Computed values

N12 gives a Tl2HgGeTe4(100) slab [I-42m] (12.5 Å film) a valence band maximum below the vacuum level of 4.87 eV.
HISS predicts that an ordered Sc0.5In0.5N(010) slab [Pmc21] (6.1 Å film) has a valence band maximum below the vacuum level of 6.12 eV.
hybrid DFT (HSE06) gives the (010) surface of In5AsSb4 [Cm] (9.1 Å film) a valence band maximum below the vacuum level of 5.00 eV.
DFT-LDA gives a two-dimensional crystal of ordered NiSe0.5S1.5 a valence band maximum below the vacuum level of 5.31 eV.
hybrid DFT (HSE06) gives a RbSb2(110) slab [C2/m] (8.0 Å film) a valence band maximum below the vacuum level of 3.39 eV.
In the lab, GeS0.5Se0.5 (alloy, Pnma) shows an ionisation energy of 5.6 eV (XPS). PBE0@PBE gives a two-dimensional crystal of ordered GeS0.5Se0.5 [Pmc21] (1 layer) a valence band maximum below the vacuum level of 5.12 eV.
DFT-LDA gives a Ge dopant on a P site (site 2 of 4) in a sheet of SiP2 (silicon diphosphide) (1 in 32) a valence band maximum below the vacuum level of 5.37 eV.
DFT-LDA predicts that a two-dimensional crystal of InSbSe3 has a valence band maximum below the vacuum level of 5.48 eV.